{"compound": "ZrAuPb", "space_group": "P-6m2, No. 187", "method": "PET-OMAD-S (machine-learned potential)", "volume [Å^3/atom]": 21.3}
{"compound": "LiZnP", "space_group": "F-43m", "system": "-2% biaxial strain in the (111) plane", "method": "DFT-PBEsol", "volume [Å^3/atom]": 14.7, "expt.": "unstrained LiZnP (F-43m): volume = 16.08 Å³/atom (diffraction)"}
{"compound": "FeCu4S4", "space_group": "I-42m", "system": "+1% uniaxial strain along [001]", "method": "DFT-HSE06", "volume [Å^3/atom]": 17.3}
{"compound": "Hf2InN", "space_group": "R-3m", "method": "DFT-r2SCAN", "volume [Å^3/atom]": 16.8}
{"compound": "AsSCl", "space_group": "P21/m", "method": "SevenNet-0+D3(BJ) (machine-learned potential)", "volume [Å^3/atom]": 23.4}
{"compound": "In3AlP2As2", "space_group": "Amm2", "system": "+1% uniaxial strain along [001]", "method": "DFT-PBEsol", "volume [Å^3/atom]": 25.4}
{"compound": "MgSc2Au", "space_group": "P4/mmm", "method": "HSE03+SOC", "volume [Å^3/atom]": 21.1}
{"compound": "TiTaMnIr", "space_group": "F-43m, No. 216", "method": "MACE-MPA-0 (machine-learned potential)", "volume [Å^3/atom]": 14.7}